First-principles data

crystal; space group; system; theory; result; experiment
Ga2Ir2Mg; P4/mbm; -; rMS-RPBEl; DOS within ~0.2 eV of EF 0.247 states/eV per atom; -
RbScS2; P63/mmc; -; r²SCAN; electron effective mass 0.71 m₀; -
cubic zirconium dioxide; -; -; DFT-LDA; volume per atom 10.6 Å3/atom; volume = 10.99 Å³/atom (diffraction)
BiPbRb; P6_3mc; under biaxial strain of +3% in the (11-20) plane, other dimensions fixed; HSE; calculated VBM–CBM gap 0.32 eV; -
Pb3CdSSe3; Imm2; +2% uniaxial strain along [100]; r2SCAN+rVV10; calculated VBM–CBM gap 1.16 eV; -
rutile molybdenum dioxide; -; -; AM05; "DOS within ~0.2 eV of EF 0.554 states/eV per atom; spin polarization near the Fermi level 35.46 %; maximum local spin moment 1.676 μ_B"; -
PdAu2; Fmmm; -; GGA-PBEsol; calculated VBM–CBM gap 0.00 eV; -
Cu2AgF4; P-42m; P = 1 GPa; PBEsol+D3(BJ); "DOS within ~0.2 eV of EF 0.651 states/eV per atom; spin polarization near the Fermi level -99.23 %; maximum local spin moment 0.408 μ_B"; -
TlKO; C2/m; -; vdW-DF; volume per atom 25.7 Å3/atom; volume = 23.41 Å³/atom (diffraction)
ilmenite-type zinc metastannate; -; [0001] axis strained uniaxially by -2%; r²SCAN; volume per atom 11.3 Å3/atom; -
ScGe3O6H3; R3m; P = 6 GPa; GGA-PBEsol; harmonic average of the effective mass of holes over crystal directions 3.139 m₀; -
Nb2MoS2Se4; P3m1; +2.4% uniaxial strain along [11-20], other dimensions held; DFT-LDA; DOS within ~0.2 eV of EF 0.627 states/eV per atom; -